| Compound | Symmetry | System | Method | Remark | Calculated electronic band gap [eV] | expt. |
|---|---|---|---|---|---|---|
| C$_4$SiGe$_3$ | R3m, No. 160 | - | HISS | - | 0.0 | - |
| Fe$_3$VZr$_2$ | R$\bar{3}$m, No. 166 | at 8 GPa | r²SCAN | doubtful | 0.0 | - |
| Nb$_2$ScK$_3$O$_8$ | P$\bar{3}$m1, No. 164 | on the lattice of K3LuNb2O8 | r²SCAN | - | 4.5 | - |
| Sn$_4$Te$_5$S | C2/m, No. 12 | - | r²SCAN+rVV10 | - | 0.0 | - |
| NaH$_2$I | Pmmn, No. 59 | - | DSH | - | 7.2 | - |
| AuRhMg$_4$ | P4/mmm, No. 123 | on the lattice of Mg4RhCu | r²SCAN | - | 0.0 | - |
| SiO2 | C2221 | - | r²SCAN+D3(BJ) | - | 6.4 | SiO2 (phase not stated): band gap 9.0 eV (300 K) |
| AgNa$_2$AsSe$_4$ | I$\bar{4}$, No. 82 | on the lattice of Na2AgAsS4 | DSH | - | 1.7 | - |
| TlAgSe | Pnma, No. 62 | on the lattice of AgTlTe | mTASK | - | 0.5 | - |
| Mg$_5$Hg$_3$S$_5$Se$_3$ | P3m1, No. 156 | - | r²SCAN | - | 0.6 | - |
| Bi$_4$Al$_3$In | P3m1, No. 156 | - | HSE | - | 0.0 | - |
| SnTlScBr$_6$ | P312, No. 149 | - | LDA | - | 2.4 | - |
| BaPO$_3$ | Fm$\bar{3}$m, No. 225 | - | HSE | - | 2.0 | - |
| hexagonal GaTe | P63/mmc | +1.8% shear strain between [11-20] and [1-100] | HSE06+D3(BJ) | - | 0.5 | GaTe (P63/mmc): smallest direct gap 1.45 eV (film, optical transmission) |
| Au$_2$ScYO$_6$ | P2/m, No. 10 | - | evGW0@r²SCAN | - | 2.2 | - |
| cubic FeBaO$_3$ | Pm$\bar{3}$m, No. 221 | +2.4% biaxial strain in the (111) plane, other dimensions held | HISS | - | 0.0 | - |